Calculated properties

Compound  Symmetry  Theory  Atomic volume [Å³/atom]  observed
Sr2PdZnGa2  Ibam, No. 72  r²SCAN  24  -
CsBa2NpO5  Immm, No. 71  r²SCAN  20  -
K2Ca2BiP  P4mm  r²SCAN+rVV10  35  -
MnGa5  I4/mcm  r²SCAN  17  -
Zr5Co  Cm, No. 8  r²SCAN  21  -
C6H6NO6P  P2_1, No. 4  r²SCAN+rVV10  10  volume 10.17 Å³/atom (100 K, diffraction)
Na3LiPu2O6  C2/m, No. 12  r²SCAN  13  -
Sr3Pd4Ga2  C2/m, No. 12  r²SCAN  23  -
Rh2AlSi2  P-3m1, No. 164  r²SCAN  14  -
Hf4TaFe5  P4/mmm  r²SCAN  15  -
SrPdAuGa2  P4/nmm  r²SCAN  21  -
Y2RhAuGa4  Amm2, No. 38  r²SCAN  19  -
ordered Ba0.25Sr0.75Zn2  P3m1, No. 156  r²SCAN  23  -
CsSrMn2Cl8  P-3, No. 147  r²SCAN+U+rVV10  30  -
ScNb5C5  C2/m  r²SCAN  12  -
PdSeO3  Pnma  r²SCAN  14  PdSeO3 (P21/m): volume 15.14 Å³/atom (193 K, diffraction)
Lu3BC3  Cmcm, No. 63  r²SCAN  14  -
UGeS  P4/nmm, No. 129  r²SCAN  21  volume 20.11 Å³/atom (diffraction)
YPdCu4  F-43m  r²SCAN  14  -
K2CaHgCl6  R3, No. 146  r²SCAN+rVV10  28  -
Ba3TlBr  P2_1/m, No. 11  r²SCAN+rVV10  43  -
Cr4Mn2Zn3N3  C2/c, No. 15  r²SCAN  12  -
CaMnSb2  P4/nmm, No. 129  r²SCAN+rVV10  26  -
CdPd2F6  P-1, No. 2  r²SCAN  16  -